DFT results

[PET-OMat-S (machine-learned potential)] trigonal Lu3AsS2 (space group #164): volume = 20.7 Å³/atom
[r2SCAN meta-GGA] Li2PtO3 (space group C2/m): lowest optical phonon at the zone centre (negative if imaginary) = 153.5 cm⁻¹, mean electronic relative permittivity = 5.041, long-wavelength refractive index (mean over directions) = 2.245
[GGA-PBEsol] orthorhombic Cd3SSeTe (space group #44), at the lattice parameters of Hg3SSeTe: lowest optical phonon at the zone centre (negative if imaginary) = 36.52 cm⁻¹
[optB86b-vdW] cubic ScIrCoIn (space group #216) (remark: without LO-TO splitting): highest zone-center phonon = 250 cm-1
[GGA-PBEsol] rhombohedral Pb3CdS2Se2 (space group #166): lowest optical phonon at the zone centre (negative if imaginary) = 41.14 cm⁻¹
[LAK] L10 CoPt (space group P4/mmm), +1.2% uniaxial strain along [110]: volume = 14.0 Å³/atom [lab value: unstrained CoPt (P4/mmm): volume = 13.34 Å³/atom (diffraction)]
[GGA-PBEsol] rock-salt indium mononitride, [110]–[001] shear strain: +6.75%: lowest optical phonon at the zone centre (negative if imaginary) = 269.1 cm⁻¹
[GGA-PBEsol] full-Heusler Co2FeAl, +1.5% uniaxial deformation along [111]: density of states within about 0.2 eV of the Fermi level = 0.278 states/eV per atom, mean Fermi velocity = 6.015 10⁵ m/s, spin polarisation near the Fermi level = 56.67 %, largest spin moment on one atom = 2.740 μB, energy relative to the unstrained cell = 2.744 meV/atom, uniaxial stress, positive in tension = 5.164 GPa [lab value: CoFe0.5Al0.5 (Pm-3m): ordered moment = 2.68 μB (film, 10 nm, for Fe, 300 K, XMCD sum rules)]
[optB88-vdW] orthorhombic Ga4N3As (space group #25): volume = 14.3 Å³/atom
[vdW-DF3-opt2] trigonal Cs2AgRhCl6 (space group #164): bulk modulus = 15 GPa
[r2SCAN meta-GGA] tetragonal Nb2Ni3RhAl6 (space group #107): volume = 13.6 Å³/atom
[SCAN] TiAl3-type Pd3In, at 5 GPa: volume = 15.4 Å³/atom
[HSE06 hybrid DFT] tetragonal TaVCrRu (space group #99): lowest optical phonon at the zone centre (negative if imaginary) = 139.8 cm⁻¹
[r2SCAN meta-GGA] monoclinic NbW4Mo (space group #12), -3% uniaxial deformation along [010]: lowest optical phonon at the zone centre (negative if imaginary) = 141.3 cm⁻¹
[rVV10] Ga2SeS (space group R3m) (remark: without LO-TO splitting): highest zone-center phonon = 324 cm-1 [lab value: GaSe0.5S0.5 (alloy, layered hexagonal, P63/mmc): highest zone-centre phonon = 340 cm⁻¹ (Raman spectroscopy)]
[GGA-PBEsol] Hf2Ge (space group I4/mcm), -0.5% uniaxial strain along [110]: volume = 18.7 Å³/atom
[B3LYP] orthorhombic Rb2PtSe2 (space group #71), +3.6% isotropic strain within the (100) plane: calculated band gap = 2.28 eV
[HSE06 hybrid DFT] ZrAl2 (space group P6/mmm), -1.5% uniaxial strain along [1-100]: volume = 17.8 Å³/atom
[PET-OMAD-S (machine-learned potential)] tetragonal Nb2W (space group #139): volume = 16.9 Å³/atom
[HSE06 hybrid DFT] rhombohedral LiThNS (space group #166): calculated band gap = 2.85 eV
[HSE06 hybrid DFT] rhombohedral Au3Ag2Sn (space group #155): elastic constant C33 = 163.4 GPa, elastic constant C44 = 33.15 GPa, Poisson's ratio (Hill average) = 0.394, longitudinal speed of sound in a polycrystal = 3.216 km/s, transverse speed of sound in a polycrystal = 1.346 km/s, elastic Debye temperature = 171.8 K
[GFN1-xTB (tight binding)] Al4NP2As (space group Cm): volume = 19.0 Å³/atom
[PET-MAD-S 1.6 (machine-learned potential)] orthorhombic ordered Ba0.5Ca0.5NbB4 (space group #71): shear modulus (Hill average) = 150.4 GPa, Young's modulus (Hill average) = 345.9 GPa, highest zone-centre vibration of the computed cell = 785.3 cm⁻¹, energy of mixing from CaNbB4 and BaNbB4 in the P6/mmm structure = 58.87 meV/atom, Poisson's ratio (Hill average) = 0.150, longitudinal speed of sound in a polycrystal = 8.100 km/s
[HSE06 hybrid DFT] triclinic Cd4ZnHgSe6 (space group #1): density = 5.877 g/cm³, mean distance to the nearest neighbour = 2.581 Å, lattice constant a = 7.437 Å, lattice constant b = 7.440 Å, lattice constant c = 7.437 Å, mean distance from Hg to its 4 nearest neighbours = 2.663 Å
[GGA-PBEsol] Cu3Au-type VIr3, +3% uniaxial deformation along [001]: density of states within about 0.2 eV of the Fermi level = 0.586 states/eV per atom, mean Fermi velocity = 4.609 10⁵ m/s, uniaxial stress, positive in tension = 12.63 GPa
[r2SCAN+D3(BJ)+SOC] monoclinic Sb3ScSe2S2Te2 (space group #8): electron effective mass = 0.22 m_e
[WC] A15 Nb3Au, +3% isotropic strain within the (111) plane: volume = 17.9 Å³/atom [lab value: unstrained Nb3Au (Pm-3n): volume = 17.66 Å³/atom (diffraction)]
[r2SCAN+D3(BJ)] B1 zinc monoxide: highest zone-centre vibration of the computed cell = 543.5 cm⁻¹
[r2SCAN meta-GGA] SrCu2Sn (space group R-3m): resistivity from phonons at 300 K (in the basal plane) = 14.72 μΩ cm, resistivity from phonons at 300 K (along c) = 56.46 μΩ cm, electron-phonon coupling constant λ = 0.369, electrons' mean free path at 300 K = 10.48 nm
[r2SCAN meta-GGA] monoclinic NbRh (space group #10), at 12 GPa: calculated band gap = 0.00 eV [lab value: NbRh (L1_0, P4/mmm) at ambient pressure: band gap = 0 eV (a metal, no gap)]
[GGA-PBEsol] chalcostibite copper antimony disulphide, -1.2% isotropic strain within the (100) plane: energy relative to the unstrained cell = 2.518 meV/atom, mean in-plane stress, positive in tension = -1.717 GPa
[AM05] orthorhombic Ti5Ga (space group #65): volume = 16.2 Å³/atom